First-principles data

DFT (r2SCAN) predicts that ordered LaAl0.5Ga0.5O3 (P2_1/c, #14) has an average volume per atom of 11.3 Å³ per atom.
DFT (r2SCAN) predicts that Cr1 Ta5 (Cmmm, #65) has an average volume per atom of 17.0 Å³ per atom.
DFT (LDA) gives Br1 Cs1 F1 I1 (I4/mmm, #139) an average volume per atom of 32.7 Å³ per atom.
DFT (PBEsol) predicts that B2 Fe2 Ga1 (Cmmm, #65) has an average volume per atom of 9.0 Å³ per atom.
r2SCAN+D3(BJ) predicts that Nb2 Ni1 S4 Se2 (C2/m, #12) has an average volume per atom of 19.6 Å³ per atom.
DFT (r2SCAN) predicts that Al2 Ga1 Hf1 (Fmmm, #69) has an average volume per atom of 17.0 Å³ per atom.
DFT (PBEsol) predicts that Mg2 Y3 (P4/mmm, #123) has an average volume per atom of 27.5 Å³ per atom.
DFT (r2SCAN) gives CdTe (Pbca) an average volume per atom of 37.0 Å³ per atom. Experiment gives CdTe (F-43m) a volume of 34.01 Å³/atom (diffraction).
MACE-MPA-0 (machine-learned potential) gives ordered Al0.25In0.5Ga0.25N (I-4, #82) an average volume per atom of 13.3 Å³ per atom.
MACE-MPA-0+D3(BJ) (machine-learned potential) gives Ca1 Mg1 P2 Se1 Te5 (P1, #1) an average volume per atom of 29.1 Å³ per atom.
PET-OMat-S (machine-learned potential) gives Sc4Pt3Ga (R-3m) an average volume per atom of 18.3 Å³ per atom.
DFT (r2SCAN) predicts that Al3 Co3 Hf2 Ru3 Zr1 (Imm2, #44) has an average volume per atom of 14.4 Å³ per atom.
DFT (r2SCAN) gives ScPtAgZn (F-43m) an average volume per atom of 16.5 Å³ per atom.
hybrid DFT (HSE06) gives chalcopyrite CdSiSb2 an average volume per atom of 30.2 Å³ per atom.
DFT (PBEsol) predicts that Mg1 Ni1 Tb1 (Cmcm, #63) has an average volume per atom of 20.3 Å³ per atom.
vdW-DF3-opt2 predicts that Sn2Te3 (Pnma) has an average volume per atom of 32.0 Å³ per atom.